According to PET-OMat-S (machine-learned potential), Ti$_{5}$C$_{2}$N$_{3}$ in R-3m, #166 has a G$_{Hill}$ of 174.2 GPa, a Hill Young's modulus E$_{H}$ of 424.4 GPa, an elastic constant C$_{11}$ of 483.0 GPa, an elastic constant C$_{12}$ of 134.1 GPa, an elastic constant C$_{13}$ of 139.6 GPa and an elastic constant C$_{33}$ of 466.6 GPa. When TiC0.40N0.60 (alloy, Fm-3m) is measured, the shear modulus is 199 GPa (296 K, surface Brillouin scattering). When TiC0.40N0.60 (rocksalt (B1), Fm-3m) is measured, the Young's modulus is 473 GPa (ceramic, 296 K, surface Brillouin scattering).
According to PBEsol, MoTiN$_{2}$ in P-6m2, #187 has a unit-cell edge length a of 2.868 Å and a unit-cell parameter c of 5.348 Å.
According to PBEsol, Al$_{2}$GaSb$_{3}$ in P3m1, #156 has a theoretical widest DOS gap near the Fermi level E$_{F}$ of 0.497 eV and a theoretical highest occupied to lowest unoccupied eigenvalue gap of 0.497 eV.
At the MACE-MPA-0 (machine-learned potential) level, Mg$_{2}$Sr Laves phase shows an enthalpy of formation of -0.10 eV/atom. In the lab, it shows a formation enthalpy of -21.3 kJ/mol (MgZn2 type (C14), 298 K).
At the PBE level, the (11-20) face of NaNCO in R3m, #160 (5.2 Å film) shows an electron affinity of 1.49 eV.
At the PBE level, NaLiCu2O4 in P-1 shows a volume of 11.1 Å^3/atom.
According to HSE06@PBE, the (110) face of rutile-type SiO$_{2}$ (8.9 Å film) has a theoretical E$_{g}$ of 5.59 eV. Experimentally, bulk SiO2 (P42/mnm) has an optical gap of 8.75 eV (single crystal, 290 K, optical absorption threshold).
According to PET-MAD-S 1.6 (machine-learned potential), the (11-20) face of ordered GaP$_{0.2}$As$_{0.8}$ in R3m, #160 (7.9 Å film) has a γ$_{surf}$ of 0.70 J/m^2.
At the PBEsol level, the (11-20) face of AlInSe$_{3}$ in R3c, #161 (6.6 Å film) shows a valence band maximum below the vacuum level of 5.66 eV.
According to HSE06, a two-dimensional crystal of SnSe$_{2}$ (under +1.5% of biaxial strain in its plane) has a theoretical widest DOS gap near the Fermi level E$_{F}$ of 1.525 eV and a theoretical highest occupied to lowest unoccupied eigenvalue gap of 1.525 eV.
According to r2SCAN+SOC, the (11-20) surface of MoP in P-6m2 (4.9 Å film) (remark: doubtful) has a density of electronic states g(E) within roughly 0.2 eV on either side of the Fermi level of 0.342 states/eV per atom.
According to LDA, a neutral molybdenum monovacancy in ordered W$_{0.5}$Mo$_{0.5}$N in P6$_{3}$/mmc, #194 (32-atom cell) has a density of electronic states g(E) within roughly 0.4 eV on either side of the Fermi level of 0.377 states/eV per atom.
According to PBEsol, Ga5AlP6 in Cm has an enthalpy of formation of -0.43 eV/atom.
According to r2SCAN, the (110) surface of Fe3Co2Pt in P4/mmm (3.9 Å film) has a total magnetic moment per atom of 2.24 μB per atom.
At the r2SCAN level, substitutional zinc on the aluminum site (6-fold site) in Al$_{2}$O$_{3}$ in R3m, #160 (1 in 14) shows a substitution energy E$_{sub}$ of 5.66 eV.
According to PBEsol, Cd$_{3}$SrF$_{8}$ in Pm-3m, #221 has a total (electronic + ionic) dielectric constant of 8.2.
At the PET-OMat-S (machine-learned potential) level, substitutional aluminum on the germanium site in GeSi$_{3}$C$_{3}$Sn in P3m1, #156 (1 in 4) shows a substitution energy E$_{sub}$ of -0.22 eV.
According to MACE-MPA-0 (machine-learned potential), NiCo$_{2}$Ti$_{3}$Si$_{3}$ in Amm2, #38 has a G$_{Hill}$ of 82.32 GPa, a Hill Young's modulus E$_{H}$ of 214.9 GPa, a Hill-averaged Poisson ratio of 0.305, a polycrystalline longitudinal sound velocity of 7.167 km s⁻¹, a v$_{t}$ (polycrystal) of 3.793 km s⁻¹ and a Debye temperature from elastic wave velocities of 536.2 K.
At the PBE level, the (100) face of Al$_{3}$Ag in C2/m, #12 (4.8 Å film) shows a γ$_{surf}$ of 0.72 J/m^2.
According to PBE, the (11-20) face of hexagonal-diamond Ge (8.0 Å film, hydrogen-capped) has an electron affinity of 3.33 eV.
At the r2SCAN level, the (100) face of ordered Sn$_{0.6}$Ge$_{0.4}$ in P4/mbm, #127 (12.0 Å film) shows a γ$_{surf}$ of 0.32 J/m^2.
At the SevenNet-0 (machine-learned potential) level, Ta2NbGe6 in C222 shows a wavenumber of the lowest-lying optical phonon at the Brillouin zone centre (negative if imaginary) of 72.03 cm^-1.
At the LAK level, substitutional tellurium on the phosphorus site in Ru$_{2}$LaP$_{2}$ in I4/mmm, #139 (1 in 10) (remark: doubtful: it includes the strain energy of another functional's geometry) shows a substitution energy E$_{sub}$ of 1.71 eV.
At the r2SCAN level, the (010) face of Cu$_{5}$Ni in C2/m, #12 (7.5 Å film) shows a density of electronic states g(E) within roughly 0.2 eV on either side of the Fermi level of 0.440 states/eV per atom.